Ir3Ge4 (R-3m) / vdW-DF-cx (remark: doubtful: it includes the strain energy of another functional's geometry) / formation energy per atom -0.12 eV per atom
ZnAl2Se4 (R-3m) / r2SCAN+D3(BJ) / average electron effective mass 0.38 m_e
HfZrTi<sub>2</sub>O<sub>8</sub> (Cm), (001) biaxial strain, ε<sub>∥</sub> = -2.4%, ε<sub>⊥</sub> = 0 / GLLB-SC (remark: doubtful) / hole effective mass (harmonic mean over directions) 2.556 m_e
D023 Pd<sub>3</sub>In, (110) in-plane biaxial strain of -0.5% / PBEsol / theoretical energy band gap 0.00 eV
A15 Mo3Si (Pm-3n) / PBEsol / volume per atom 14.4 Å3/atom; vs measured: volume 14.58 Å³/atom (diffraction)
C<sub>16</sub>H<sub>10</sub>HgN<sub>4</sub>O<sub>2</sub> (P-1), 3 GPa / r2SCAN+D3(BJ) / volume per atom 9.0 Å3/atom; vs measured: C16H10HgN4O2 (P-1) at ambient pressure: volume 10.44 Å³/atom (85 K, diffraction)
Sc<sub>5</sub>AuAg<sub>4</sub> (P4/mmm) / PBEsol (remark: without LO-TO splitting) / maximum zone-center phonon frequency (no LO-TO splitting) 235 1/cm
CdSc<sub>2</sub>S<sub>4</sub> (R-3m) / PET-MAD-S 1.6+D3(BJ) (machine-learned potential) / formation energy per atom -1.81 eV per atom